1. Au1 Cd1 Ge2 Sr1 in I$\bar{4}$m2: TM (remark: doubtful: it includes the strain energy of another functional's geometry) heat of formation -0.43 eV atom⁻¹
2. Cu1 Ru2 Zr3 in Cmmm: r2SCAN meta-GGA heat of formation -0.51 eV atom⁻¹
3. Fe1 Ni2 Pd1 Pt4 in Pm: SevenNet-0 (machine-learned potential) heat of formation -0.07 eV atom⁻¹
4. F6 Li1 Rb1 Ti1 in P312: PET-MAD-S 1.6 (machine-learned potential) heat of formation -3.54 eV atom⁻¹
5. Mo1 Pd1 Ta1 Ti1 in P4mm: HSE06 hybrid DFT (remark: doubtful: it includes the strain energy of another functional's geometry) heat of formation -0.38 eV atom⁻¹
6. Fe2 La1 O12 Sr3 Ta2 in P1, ferromagnetic: DFT (PBEsol) heat of formation -2.74 eV atom⁻¹
7. CdCoF5 in Immm: HSE06 hybrid DFT heat of formation -2.28 eV atom⁻¹
8. As1 Ba4 I1 Te2 in I4/mmm: r2SCAN meta-GGA heat of formation -1.94 eV atom⁻¹
9. Cr1 Ni1 P1 Pt4 in P4/mmm: BEEF-vdW heat of formation -0.28 eV atom⁻¹
10. Rb2InBiI6 in Fm-3m: HSE06 hybrid DFT heat of formation -1.02 eV atom⁻¹
11. CdSnBi2 in P4/mmm: DFT-LDA (remark: doubtful: it includes the strain energy of another functional's geometry) heat of formation 0.11 eV atom⁻¹
12. BaAg2Pd in Cmcm: DFT-LDA (remark: doubtful: it includes the strain energy of another functional's geometry) heat of formation -0.25 eV atom⁻¹
13. Al1 In3 N2 P2 in Pmm2: HSE06 hybrid DFT (remark: doubtful: it includes the strain energy of another functional's geometry) heat of formation -0.16 eV atom⁻¹
14. Ti3Nb3Pt2 in R32: DFT (PBEsol) heat of formation -0.60 eV atom⁻¹
15. F6 Pb1 Rh1 in R$\bar{3}$: DFT (PBEsol) heat of formation -1.86 eV atom⁻¹
16. Cu7 Mn1 in I4/mmm: r2SCAN meta-GGA (remark: doubtful: it includes the strain energy of another functional's geometry) heat of formation 0.01 eV atom⁻¹
17. Cd1 Hg3 Mg1 Se5 in C222: DFT (PBEsol) heat of formation -0.49 eV atom⁻¹
18. Cu1 Pd1 Sr4 Zn2 in P$\bar{6}$: HSE06 hybrid DFT (remark: doubtful: it includes the strain energy of another functional's geometry) heat of formation -0.31 eV atom⁻¹
19. Ag1 La5 Se8 in I$\bar{4}$: DFT (PBEsol) heat of formation -1.82 eV atom⁻¹
20. Fe1 Hf5 in C2/m: r2SCAN meta-GGA (remark: doubtful: it includes the strain energy of another functional's geometry) heat of formation 0.04 eV atom⁻¹
21. Cl1 F3 H2 K6 in Cm: HSE06 hybrid DFT heat of formation -1.79 eV atom⁻¹
22. CaRuCuSi2 in C2: MACE-MPA-0 (machine-learned potential) heat of formation -0.55 eV atom⁻¹
23. Co2 Fe1 Pt5 in Cm: r2SCAN meta-GGA heat of formation -0.21 eV atom⁻¹
24. Ag3 Re1 Sc3 Se8 in R$\bar{3}$m: DFT-LDA (remark: doubtful: it includes the strain energy of another functional's geometry) heat of formation -0.74 eV atom⁻¹
25. Mg1 Pt3 in I4/mmm: r2SCAN meta-GGA heat of formation -0.52 eV atom⁻¹; vs measured: Mg1 Pt3 (Pm-3m): formation enthalpy = -178 kJ/mol, or -0.4612 eV/atom (powder, 298 K, solution calorimetry in tin)
26. Al1 Pd2 Y1 in P6$_3$/mmc: PET-MAD-S 1.6 (machine-learned potential) heat of formation -0.97 eV atom⁻¹
27. Se8 Sn3 W1 in R$\bar{3}$m: rev-vdW-DF2 heat of formation -0.29 eV atom⁻¹
28. Ge1 Zn8 in I4/mmm: DFT (PBEsol) heat of formation 0.07 eV atom⁻¹
29. SnPb5Se5Te in P3m1: DFT (PBEsol) heat of formation -0.48 eV atom⁻¹
30. F6 In1 Ni1 in R$\bar{3}$, ferromagnetic: r2SCAN meta-GGA (remark: doubtful: it includes the strain energy of another functional's geometry) heat of formation -2.32 eV atom⁻¹
31. C1 Lu4 O3 in Cmmm: r2SCAN meta-GGA heat of formation -2.57 eV atom⁻¹
32. Cd2 Sb1 Zr1 in I$\bar{4}$m2: HSE06 hybrid DFT heat of formation -0.21 eV atom⁻¹